Simulation summary

Crystal  Space group  System  observed  Method  Remark  Atomic volume [Å³ per atom]
IrCo3  P-6m2  -1% biaxial strain in the (0001) plane  -  PBEsol  -  11
rhombohedral MnGeO3 (manganese metagermanate)  R3c, no. 161  at 10 GPa  MnGeO3 (Pbca) at ambient pressure: volume = 12.20 Å³/atom (diffraction)  PBEsol  not the ground state  10
L12 Tl3La  -  -  -  PBEsol  -  28
hexagonal AuHfGe  P-62m, no. 189  at 2 GPa  -  PBEsol  -  17
AgCuAs2S2  Pmn21  -2% biaxial strain in the (010) plane  -  PBE  -  21
trigonal CoRu5  P-3m1, no. 164  -1.5% biaxial strain in the (0001) plane  -  MACE-MPA-0 (machine-learned potential)  -  13
tetragonal Ta2NaKO6  P4/mmm, no. 123  -2.4% biaxial strain in the (110) plane  -  SevenNet-0 (machine-learned potential)  -  12
cubic barium titanate  Pm-3m, no. 221  +1.5% uniaxial strain along [001]  unstrained BaTiO3 (Pm-3m): volume = 12.87 Å³/atom (diffraction)  PBEsol  -  13
rhombohedral Nb4TaP5  R-3m, no. 166  -  -  PBE  -  16
T2-Al2MgC2  -  -  volume = 11.49 Å³/atom (298 K, diffraction)  PET-OMat-S (machine-learned potential)  -  12
AlBNAs  P-6m2  -  -  PET-MAD-S 1.6+D3(BJ) (machine-learned potential)  doubtful: it relaxed to a cell whose proportions differ from the given one's by over 8%  16
rock-salt germanium selenide  Fm-3m, no. 225  -  GeSe (Pnma): volume = 22.91 Å³/atom (diffraction)  PBEsol  -  21